First-principles data

PW6B95-D3(BJ)//ωB97X-D3(BJ) run on the reactant complex of the gas-phase reaction HfCpCl3 + Si(OH)(OSiH3)3 → Hf(OSi(OSiH3)3)CpCl2 + HCl, singlet; second reactant: a molecular model of a lone silanol; surface modeled: silica (remark: not checked against measurements) finished: enthalpy at 298 K relative to the separated reactants = -68.0 kJ/mol
r2SCAN+rVV10 run on an O dangling bond (backed by two Hf) near the interface of amorphous HfO2 on monolayer WS2, 1.2 Å into the amorphous HfO2 from interface 1, Fermi level at the VBM of monolayer WS2, against H2 molecules (remark: one site in one model; not checked against measurements) finished: formation energy from the H-passivated site (charge -1) = 2.18 eV
detailed balance with unit sticking on RPBE//rev-vdW-DF2 run on Cl_ad on the N/Ti-terminated (100) facet of TiN (remark: the same calculation in rev-vdW-DF2 missed its lab check on binding energies) finished: log10 of the desorption rate constant in s⁻¹ (200 °C) = -24.0, log10 of the desorption rate constant in s⁻¹ (300 °C) = -17.4, log10 of the desorption rate constant in s⁻¹ (400 °C) = -12.7
HSE06-D3(BJ)//r2SCAN+rVV10 run on HfO2(-111) (monoclinic, chlorinated, terminal Cl 2.3/nm², bridging Cl 6.9/nm²), (dimethylamino)trimethylsilane adsorbed, 1.31 nm² supercell (remark: not checked against measurements; includes the strain of a crowded layer) finished: molecular adsorption energy (negative if bound) = -0.63 eV
r2SCAN+rVV10 on rev-vdW-DF2 geometries run on Ge(100)-(2×1), with one H on each dimer atom, ordered monolayer of the alkyne C12H5F17 (Ge-H* + R-C≡CH → Ge-CH=CHR*, R = 1H,1H,2H,2H-perfluorodecyl), 3.13 molecules per nm², 2 per cell (remark: this kind of calculation missed its lab check; such changes were mostly too negative) finished: change in work function on coating (the step in the vacuum level, with no band bending) = 0.85 eV
transition-state theory on HSE06-D3(BJ)//r2SCAN+rVV10 run on amorphous SiO2 with 4.1 OH per 100 Å² of surface, reaction O-H* + SiH2I2 → O-SiHI2* + H2, supercell area 1.45 nm², p_gas = 10 Pa (remark: r2SCAN+rVV10 missed its lab check on sticking probabilities; one patch of a glass that a learned potential made; the slab has a lower form; with estimated vibrations) finished: log10 of the net rate per site in s⁻¹, ignoring competing reactions (150 °C) = -7.2, log10 of the net rate per site in s⁻¹, ignoring competing reactions (250 °C) = -6.0, log10 of the net rate per site in s⁻¹, ignoring competing reactions (350 °C) = -5.2, log10 of the net rate per site in s⁻¹, ignoring competing reactions (450 °C) = -4.6
r²SCAN run on an O vacancy near the interface of amorphous Al2O3 on amorphous InGaZn4O7, 1.3 Å into the amorphous Al2O3 from interface 2, total charge +2, reaction: H in the O vacancy + H on a nearby anion → the vacancy + H2 (remark: one path at one site in one model; may include a change elsewhere in the stack; the reactants have a lower arrangement; not checked against measurements) finished: forward barrier = 0.37 eV, reaction energy (final less initial state) = -0.71 eV
r2SCAN+rVV10//rev-vdW-DF2 run on AlH2Br adsorbed on the Al-terminated (110) surface of γ-TiAl (remark: the same calculation in rev-vdW-DF2 missed its lab check on binding energies; a bond is so stretched that an adsorbate may be little more than its pieces; the slab's lower magnetic state isn't used) finished: harmonic free energy of adsorption at 10 Pa (200 °C) = -1.09 eV, harmonic free energy of adsorption at 10 Pa (300 °C) = -0.82 eV, harmonic free energy of adsorption at 10 Pa (400 °C) = -0.56 eV
r²SCAN run on TiSi2 [Fddd] finished: formation energy = -0.5 eV/atom; vs lab value: formation enthalpy -160 kJ/mol (mass spectrometry)
a collision-limit estimate on r2SCAN-D4//PBE0-D3(BJ) with Lindemann falloff run on gas-phase reaction Al(C2H5)2Cp → Al(C2H5)Cp + C2H5 (remark: not checked against measurements) finished: log10 of an upper bound on the rate constant in s⁻¹ (300 °C, in 100 Pa of N2) = -4.5
r2SCAN+rVV10 run on P21/c ZrO2 co-doped with 6.25% La on the cation sublattice and 3.12% F on the anion sublattice, cell and ions relaxed to zero stress, single Zr30La2O62F2 SQS cell finished: effective coordination number of F = 2.8, mean bond length of F = 2.237 Å
RPBE//rev-vdW-DF2 run on CH2NH on the (111) surface of nickel (remark: the same calculation in rev-vdW-DF2 missed its lab check) finished: adsorption energy (negative if bound) = -0.40 eV, formation energy (against CH4(g), NH3(g) and H2(g)) = 2.05 eV
harmonic transition-state theory on rev-vdW-DF2 run on H2O* dissociation to OH* + H* at the (110) surface of molybdenum (remark: this method missed its lab check on barriers) finished: log10 of the forward rate constant in s⁻¹ (200 °C) = 9.9, log10 of the forward rate constant in s⁻¹ (300 °C) = 10.3, log10 of the forward rate constant in s⁻¹ (400 °C) = 10.5, log10 of the backward rate constant in s⁻¹ (300 °C, per site at unit coverages) = -1.9, log10 of the reaction probability per collision from the gas (300 °C) = -0.1
PBE0-D3(BJ)//ωB97X-D3(BJ) run on bimolecular gas-phase O-transfer step from MoO3 + CO to MoO2 + CO2 (remark: the same calculation in ωB97M-V missed its lab check on activation energies; the saddle lies below the separated products; part of the path wasn't followed, so the barrier may be higher) finished: transition-state enthalpy at 298 K (relative to the separated reactants, singlet path) = -69.1 kJ/mol
HSE run on amorphous In-Ga-O (In:Ga = 1:1) containing one interstitial O2 molecule, at a void-edge site hosting molecular O2 (S = 1) at q = 0, neither O coordinated to a metal (remark: a learned potential made the glass; not checked against measurements, and a related check on crystals missed; one site in one model) finished: transition level below conduction band (0/-2) = 0.43 eV, transition level below conduction band (0/-1) = 0.50 eV, transition level below conduction band (-1/-2) = 0.36 eV
r²SCAN run on amorphous In-Ga-Zn oxide (In:Ga:Zn = 1:3:6), O atom (bonded to 1 Ga and 3 Zn at 1.86 to 2.27 Å), defect-free, quenched sample 2 (remark: such values missed their lab check; a learned potential made the glass) finished: quadrupole coupling C_Q of ¹⁷O = 2.44 MHz, field-gradient asymmetry η = 0.43
HSE run on Si2N2O/Si(001) interface with a nearby nitrogen vacancy, 1.7 Å deep in the a-Si2N2O layer measured from interface 2, bonded to 3 Si (remark: one site in one model) finished: net spin moment (charge state -1) = 0.00 μB, shortest distance across the vacancy, Si-Si (charge state -1) = 2.37 Å
TASK on r2SCAN+rVV10 geometries run on Nb-doped 2H-MoS2 (P63/mmc) with 2% of Mo sites substituted (3.7×10²⁰ cm⁻³), layered bulk, neutral dopants in a periodic supercell, undoped r2SCAN+rVV10 lattice parameters, without SOC (remark: not checked against measurements) finished: band velocity relative to the undoped band's (corrected for the array's band folding, at the Fermi surface) = 0.98, spectral weight kept by the unfolded band (at the Fermi surface) = 88 %, share of the band on Nb (at the Fermi surface) = 3.4 %, share of the band on the replaced atom before doping (at the Fermi surface) = 1.4 %
rev-vdW-DF2 run on BCl on the (111) surface of rhodium finished: net Bader charge on the adsorbate = 0.16 e, work function change on adsorption (one adsorbate per 1.01 nm²) = 0.10 eV, highest harmonic wavenumber of the adsorbate = 886 cm-1
PBEsol + defect scattering theory run on Pd2Si [P-62m, #189], Si-on-Pd antisite defect (Si_Pd), Pd site, Wyckoff position 3f (remark: not checked against measurements; the crystal distorts easily, so it may depend on the cell; may depend on the cell's size; may not be converged with the cell's size) finished: residual resistivity in the dilute limit (averaged over directions) = 28.7 μΩ cm per at.%
RPBE//rev-vdW-DF2 run on CH2* dissociation to CH* + H* at the (0001) surface of cobalt finished: activation barrier from the adsorbed reactant = 0.25 eV
HSE06 (partly with r2SCAN force constants) + T-matrix and Boltzmann transport run on diamond cubic Si, substitutional Se (Se_Si), +2 charge state, 1 × 10²⁰ defects per cm³, excluding phonon scattering by free carriers (remark: the same calculation in r2SCAN missed its lab check on dopants that give free carriers; from a small supercell, whose images affect the defect strongly) finished: lattice thermal conductivity at 200 K = 141 W/(m K), lattice thermal conductivity at 400 K = 72.4 W/(m K), lattice thermal conductivity at 600 K = 49.9 W/(m K)
harmonic transition-state theory on r2SCAN+rVV10//rev-vdW-DF2 run on CH3NCH2* → CH3NCH* + H* on the Al-terminated Al3Ta(110) surface (remark: the same calculation in rev-vdW-DF2 missed its lab check on barriers; a lower minimum than the products' lies just after the saddle) finished: log10 of the backward rate constant in s⁻¹ (300 °C, per site at unit coverages) = 8.5
scalar-relativistic r2SCAN run on Na–Sc pair (neutral atoms, isolated), different orbitals for different spins, lowest state found finished: expectation value of S² (0.4 Å apart) = 0.00, expectation value of S² (0.45 Å apart) = 2.01, expectation value of S² (0.5 Å apart) = 2.00, expectation value of S² (0.6 Å apart) = 2.00, expectation value of S² (0.7 Å apart) = 2.04, expectation value of S² (0.8 Å apart) = 2.09
r2SCAN+rVV10 run on hydroxylated α-Al2O3(0001), with 15.3 bridging OH per nm², C atom (in C4H12NSi; bonded to 3 H and Si; one of 2 alike) of the adsorbed product of the step O-H* + SiMe2(NMe2)2 → O-SiMe2(NMe2)* + HNMe2, coverage 0.73 per nm² (remark: the product may have lower forms) finished: bond length C-H = 1.09 Å, bond length C-Si = 1.87 Å, height above the adsorbate-free surface's top heavy atom = 2.6 Å
B2GP-PLYP-D3(BJ)//ωB97X-D3(BJ) run on reaction CH2FCH2(g) + e⁻ → C2H3F(g) + H⁻(g), parent molecule: 2-fluoroethyl radical (remark: not checked against measurements) finished: thermochemical threshold energy at 0 K = 0.86 eV
r²SCAN run on InGaZnO4 (amorphous, low density, 4.75 g/cm³), O atom (neighbours Ga at 1.81 Å (which has 4 O), In at 2.04 Å (4 O), Zn at 2.40 Å (5 O); 3.43 Å from the defect) at an O vacancy (charge 0; the missing O was bonded to 1 In and 2 Zn; nearest metals In at 2.0 Å, Zn at 2.2 Å, Zn at 2.6 Å, Ga at 3.1 Å and Ga at 3.3 Å) (remark: not checked against measurements; a learned potential made the glass; includes a lasting rearrangement of the glass; with the core hole its sign may differ) finished: initial-state O 1s binding-energy shift (relative to its element's mean in the defect-free film) = -0.72 eV, initial-state O 1s binding-energy shift (relative to the same atom without the defect) = -0.62 eV
r²SCAN run on La2Ni2In [Pbam, #55], structure optimized with r2SCAN, axes chosen so that b > a > c finished: ballistic conductance per area (across the (001) plane) = 0.428 ×10¹⁵ S/m², ballistic conductance per area (across the (100) plane) = 0.260 ×10¹⁵ S/m², ballistic conductance per area (across the (010) plane) = 0.308 ×10¹⁵ S/m², ballistic conductance per area (across the (110) plane) = 0.277 ×10¹⁵ S/m², ballistic conductance per area (across the (101) plane) = 0.401 ×10¹⁵ S/m², ballistic conductance per area (across the (011) plane) = 0.427 ×10¹⁵ S/m²
PBEsol ΔSCF on r2SCAN+rVV10 geometries run on clean NiAl(110), F atom (bonded to C) of intact adsorbed CF, surface coverage 1.08 nm⁻² (remark: not checked against measurements; at best metastable, as a reacted form is lower) finished: core-level F 1s binding-energy shift (relative to F bonded to H in gaseous HF, after adding the adsorbate-free surface's work function) = -4.51 eV
r²SCAN run on GaN [P63mc], ordered alloy with Al on 1 of 4 Ga sites, wurtzite structure, neutral Ga3AlN4 cell of symmetry P3m1, Al fills whole (0001) planes, in shear on (10-10) along [-12-10], other stresses relaxed (remark: not checked against measurements; earlier instabilities weren't tested) finished: ideal shear strength (first peak of the true stress) = 20.7 GPa, engineering shear strain at the peak stress = 28 %, change in the ideal shear strength from the pure host's = 0.0 %
rev-vdW-DF2 with spin-orbit coupling run on 3-layer stack of WSi2N4 in AbBcBbA BcCaCcB CaAbAaC stacking, atomic planes listed from the bottom, A/B/C for anions and a/b/c for cations (remark: not checked against measurements) finished: share of the conduction band minimum on layer 2 from the bottom = 0.00 %, share of the conduction band minimum on layer 3 from the bottom = 100 %
PBE0-D3(BJ)/SMD//B3LYP-D4 run on F⁻-mediated splitting of Y(OH)F(H2O)-OY(OH)2(H2O) (Y2O3 model cluster) at its Y–O bond under aqueous conditions, microsolvated by 3 extra waters, 1 mol/L etchant, metal binds the entering ligand first (remark: this method missed its lab check; the metal has fewer neighbors than in many solids, so may react far more easily than its film; the metal may hold too few waters; ωB97M-V's barriers on metals are below measured ones; forms with a further bridge, which can be much lower, were left out) finished: Gibbs energy barrier at 25 °C (largest rise from the reactants or any minimum reached first) = 34.7 kJ/mol, log10 of the Eyring rate per bond in s⁻¹ (25 °C, 1 mol/L of etchant) = 6.7